First-principles data

Task: estimate the r²SCAN+SOC result for Mo7Ge [Pm-3].
Answer: volume per atom 15.5 Å³ per atom

Task: estimate the PET-OMat-S (machine-learned potential) result for KAu2SbSe4 [I-42m].
Answer: volume per atom 28.7 Å³ per atom

Task: estimate the DFT-r2SCAN result for YRhAu2 [P4/mmm].
Answer: volume per atom 18.1 Å³ per atom

Q: What does DFT-PBEsol give for CuAuCdGeTe4 [I-4]?
A: The volume per atom is 29.3 Å³ per atom.

Task: estimate the DFT-HSE06 result for GdCuOSe [P4/nmm] (+2.25% uniaxial strain along [100]).
Answer: volume per atom 17.1 Å³ per atom

Q: What does r²SCAN+rVV10+SOC give for Rh7Ga [Fm-3m] (+2.4% uniaxial strain along [001])?
A: The volume per atom is 13.7 Å³ per atom.

Task: estimate the r²SCAN+D3(BJ)-ATM result for MgSc2O4 [Imma].
Answer: volume per atom 11.7 Å³ per atom

Task: estimate the DFT-PBEsol result for MoPt2 [Immm] (-3% uniaxial strain along [010]).
Answer: volume per atom 14.8 Å³ per atom
Measurements on unstrained MoPt2 (Immm) find a volume of 15.06 Å³/atom (diffraction).

Q: What does DFT-PBEsol give for ZnSiN2 (zinc silicon nitride) [I-42d]?
A: The volume per atom is 10.2 Å³ per atom.

Q: What does DFT-HSE06 give for Y4AsSb3 [Cmmm]?
A: The volume per atom is 28.4 Å³ per atom.

Q: What does BEEF-vdW give for In3Te4 [R-3m] (+1.5% uniaxial strain along [1-100])?
A: The volume per atom is 33.7 Å³ per atom.

Task: estimate the MACE-MPA-0 (machine-learned potential) result for Ca2HfNbSb4 [P2/m].
Answer: volume per atom 27.2 Å³ per atom